Q: What does r2SCAN meta-GGA give for orthorhombic holmium orthoferrite?
A: The E_f is -2.85 eV/atom.
When HoFeO3 (Pnma) is measured, the formation enthalpy is -1389 kJ/mol (compiled experimental thermochemistry).

Task: estimate the r2SCAN+rVV10 result for the (001) surface of FMg2N in No. 141.
Answer: surface formation energy 1.12 J/m²